DFT-r2SCAN predicts that hexagonal CaHgGe (space group #194) has a reflectance at 589 nm of 57.04 %, a n(589 nm) of 4.227, an optical constant k at λ = 589 nm of 3.469, a n(193 nm) of 1.113 and an optical constant k at λ = 193 nm of 1.914.

DFT-r2SCAN predicts that tetragonal TiNbPd8 (space group #83) has a unit-cell edge length a of 6.264 angstrom, a unit-cell parameter c of 3.844 angstrom, a theoretical density of 10.92 g/cc, a mean NN distance of 2.745 angstrom, a shortest Ti–neighbor distance in the first coordination shell of 2.738 angstrom and a maximum first-shell bond length around titanium of 2.810 angstrom.

DFT-r2SCAN gives monoclinic TaSb2BiO10 (space group #8) (at a pressure of 8 GPa) (remark: doubtful) a computed lowest direct bandgap of 1.002 eV.

DFT-HSE06 predicts that orthorhombic CsAlS2 (space group #71) (at a pressure of 8 GPa) has a computed lowest direct bandgap of 4.508 eV.

DFT-r2SCAN predicts that hexagonal RhRu6Pt (space group #187) (lattice fixed to that of RhCo6Pt) has a mean NN distance of 2.529 angstrom and an average Ru-site bond length (12 nearest neighbors) of 2.557 angstrom.

DFT-r2SCAN predicts that monoclinic TaRuCu3Pt (space group #8) (Cm ordering, 33% unlike pairs) has an atomic volume of 14 A^3/atom.

DFT-PBEsol gives BaLa2Fe (space group R-3m) a near-Fermi-level density of states (DOS, window half-width ≈ 0.2 eV) of 0.966 states/eV per atom, an avg. Fermi velocity v_F of 2.496 10⁵ m/s, an isotropic shear modulus μ (Hill approximation) of 8.12 GPa, a VRH Young's modulus of 21.51 GPa, an elastic constant C11 of 38.73 GPa and an elastic constant C12 of 11.10 GPa.

DFT-PBEsol gives monoclinic Hf5Fe (space group #12) (uniaxial strain ∥ [001]: +0.5%) a near-Fermi-level density of states (DOS, window half-width ≈ 0.2 eV) of 1.073 states/eV per atom, an energy difference ΔE with respect to the unstrained lattice of 0.133 meV/atom and a uniaxial stress σ (positive in tension) of 0.522 GPa.

MACE-MPA-0 (machine-learned potential) predicts that La4Sc3InO12 (space group P-1) (remark: without LO-TO splitting) has a highest phonon wavenumber at q = 0 (without LO–TO splitting) of 609 1/cm.

r2SCAN+SOC predicts that M-niobia (uniaxial strain ∥ [110]: -1%) has an atomic volume of 14 A^3/atom. Experiment gives unstrained Nb2O5 (I4/mmm) a volume of 14.29 Å³/atom (diffraction).

DFT-PBEsol predicts that Cu5Co7 (space group P3m1) (on the lattice of Rh5Co7) has a computed bandgap of 0.0 eV.

DFT-PBEsol gives monoclinic Pb3Be3S2Se4 (space group #8) (under uniaxial strain of +1.5% in the [010] direction, other dimensions fixed) (remark: doubtful) a conduction-band effective mass of 0.78 m₀.